DFT results

Calculations on CsIF$_2$ (R$\bar{3}$m, #166) with PBEsol yield an average electron effective mass of 0.87 m_e. Calculations on K$_2$Fe$_2$AlGaH$_{12}$ (C2, #5) (-1.5% isotropic strain within the (001) plane) with HSE06 yield a calculated lowest direct bandgap of 3.553 eV. Calculations on PN$_2$Cl$_5$ (P1, #1) with PET-MAD-S 1.6+D3(BJ) (machine-learned potential) yield an arithmetic mean of the Voigt and Reuss shear moduli of 2.81 GPa, a polycrystalline Young's modulus (Hill) of 7.29 GPa and a Poisson's ratio ν$_H$ in the Hill approximation of 0.297. Calculations on Hf$_3$Te$_2$Se (R32, #155) with LDA yield a lowest Γ-point phonon frequency excluding acoustic modes (imaginary reported as negative) of 92.95 cm⁻¹. With r2SCAN, we obtain for CuFePb (P4/nmm, #129) a formation energy from the elements of 0.26 eV per atom. As measured, USbTe (P4/nmm) has a saturation moment per atom of 0.6433 μB (2 K, vibrating-sample magnetometry). Calculations on USbTe (I4/mmm, #139) with r2SCAN yield a magnetic moment of 0.92 μB per atom. Calculations on ZrSn$_2$S$_4$Se$_2$ (C2/m, #12) (+3% isotropic strain within the (001) plane) with optB88-vdW yield a calculated VBM–CBM gap of 0.00 eV. Calculations on W$_3$Se$_2$Te$_4$ (P$\bar{6}$m2, #187) (-1% isotropic strain within the (0001) plane) with r2SCAN+rVV10 yield a cell parameter a of 3.423 Å, a c-axis lattice parameter of 21.66 Å, a theoretical density of 9.218 g/cc, an average nearest-neighbor distance of 2.658 Å, a shortest Se–neighbor distance in the first coordination shell of 2.560 Å and a longest Se–X distance (X = first-shell neighbor) of 2.560 Å.